First-principles data

* EuVO4 in I41/a, (001) surface, 8.5 Å film: GGA-PBEsol vacuum work function 6.79 eV
* tetragonal Ba2Ag2SeTeF2 in P4mm, No. 99: r2SCANh computed largest spacing between adjacent energy levels near the Fermi level 2.361 eV, computed gap between the highest occupied and lowest unoccupied levels 2.361 eV
* tetragonal LaAg2Sn2 in P4/nmm, No. 129: PET-OMAD-S (machine-learned potential) single-crystal elastic constant C44 12.01 GPa, polycrystalline Poisson's ratio ν (Hill average) 0.402
* monoclinic Au2Ag3 in C2/m, No. 12: PET-OMAD-S (machine-learned potential) K_0 128 GPa
* monoclinic Nb5V (100) surface in C2/m, No. 12, 9.7 Å thick: GGA-PBEsol density of electronic states g(E) within roughly 0.2 eV on either side of the Fermi level 1.177 states/eV per atom
* orthorhombic PtAu4Ag in Cmmm, No. 65, neutral Vac_Pt, supercell size: 36 atoms, reference: pure elements: HSE (remark: doubtful: it includes the strain energy of another functional's geometry) energy of formation 0.67 eV
* CoAl2 in P4/mmm, neutral Co interstitial, 24-atom cell: r²SCAN maximum host-atom displacement 0.093 angstrom
* orthorhombic WMoS2Se2 in Pmc21, No. 26, two-dimensional crystal, thickness of 2 layers: r2SCAN+D3(BJ) computed band gap E_g 1.35 eV; vs observed: WMoS2Se2 (alloy, P63/mmc): optical gap 1.74 eV (nanostructure, UV-Vis absorbance)
* triclinic B4Te3SeS4 in P1, No. 1: r2SCAN+D3(BJ) electron effective mass m* 0.34 m_0
* monoclinic barium tungstate (BaWO4) in C2/c, No. 15, substitutional vanadium on the W site, 1-in-4 replacement: GGA-PBEsol (remark: doubtful: it relaxed to a cell whose proportions differ from the given one's by over 8%) total spin moment m_s of the cell 1 μB, largest on-site spin moment 0.198 μB
* trigonal KNaTeBr6 in P312, No. 149: HISS computed minimum direct band gap 3.527 eV
* monoclinic K4H2ClBr in P2/m, No. 10, neutral F_i, 32-atom supercell: GGA-PBEsol (remark: doubtful: the result may have an error that comes from the set-up or the analysis) largest on-site spin moment 0.024 μB
* cubic Cs2TcBr6 in Fm-3m, No. 225: r²SCAN volume per atom 34.2 Å³/atom
* Al2TeSSe in Cc: PET-MAD-S 1.6 (machine-learned potential) polycrystalline shear modulus in the Voigt-Reuss-Hill approximation 16.39 GPa, modulus of elasticity (Hill average) 40.76 GPa, ω_max(Γ) of the simulation cell 462.5 cm^-1, alloy formation enthalpy from the I41md parent compounds Al2S2Se and Al2Te2Se 1.193 meV/atom, polycrystalline Poisson's ratio ν (Hill average) 0.243, polycrystalline longitudinal sound velocity 3.784 km s⁻¹
* trigonal In2Ga2PSb3 in P3m1, No. 156, neutral P_In (next to 4 Sb), 32-atom supercell: r²SCAN computed gap between the highest occupied and lowest unoccupied levels 0.000 eV
* CaZnO2 in Pnma, (001) surface, 10.7 Å film: GGA-PBEsol ionization potential (IP) 6.03 eV
* orthorhombic CdHg2SSe2 (100) surface in Cmc21, No. 36, 6.4 Å thick: HISS computed minimum direct band gap 2.651 eV
* triclinic In3Al3P2Sb4 in P1, No. 1: r²SCAN unit cell dimension a 4.315 angstrom, cell parameter along the b axis 7.504 angstrom, c lattice constant 11.51 angstrom
* tetragonal ZrNi2Ge3 in I4/mmm, No. 139, Sn_Ge (7-fold site), 1-in-12 replacement: GGA-PBEsol density of electronic states g(E) within roughly 0.4 eV on either side of the Fermi level 0.406 states/eV per atom
* rhombohedral CaHgBr2 (11-20) surface in R-3m, No. 166, 4.1 Å thick: HISS electron affinity 2.22 eV
* orthorhombic HfPdSi (001) surface in Pnma, No. 62, 11.3 Å thick: HSE computed band gap E_g 0.00 eV
* MgIrP in P21/c: r²SCAN density of electronic states g(E) within roughly 0.4 eV on either side of the Fermi level 0.195 states/eV per atom
* hcp nickel (10-11) surface, 3.7 Å thick: TASK computed band gap E_g 0.00 eV; vs observed: bulk Ni (phase not stated): band gap 0 eV (a metal, no gap)
* V in Im-3m, Mg substituting for V, 1 in 32: r2SCAN+SOC density of electronic states g(E) within roughly 0.4 eV on either side of the Fermi level 1.472 states/eV per atom
* monoclinic CaLa2HfO6 in P21/c, No. 14: SevenNet-l3i5 (machine-learned potential) (remark: without LO-TO splitting) ω_max(Γ) 644 cm^-1
* tetragonal CaPd4Sn2 (101) surface in I4/mcm, No. 140, 11.6 Å thick: DFT-LDA vacuum work function 4.20 eV
* cubic RhCoZnAl in F-43m, No. 216: HSE computed band gap E_g 0.00 eV
* tetragonal TiV2Co9 in P4/mmm, No. 123: GGA-PBEsol density of electronic states g(E) within roughly 0.4 eV on either side of the Fermi level 1.127 states/eV per atom
* L21 TiCu2Al, Sb_Cu, 1-in-16 replacement: GGA-PBEsol (remark: doubtful) energy of substitution 2.00 eV
* trigonal Co5IrPd6 in P3m1, No. 156, middle one of the dopant pairs: HSE (remark: doubtful: it includes the strain energy of another functional's geometry) defect pairing energy (negative when pairing is favourable) -0.167 eV
* Hf3Se2Te4 in P3m1, neutral Hf vacancy (site 2 of 3), 36-atom cell, from the pure elements: rev-vdW-DF2 energy of formation 4.28 eV
* tetragonal Ga2S2Te in I41md, No. 109, C_Ga, 1-in-16 replacement: HSEsol computed largest spacing between adjacent energy levels near the Fermi level 1.124 eV, computed gap between the highest occupied and lowest unoccupied levels 1.124 eV, total spin moment m_s of the cell 1 μB, largest on-site spin moment 0.273 μB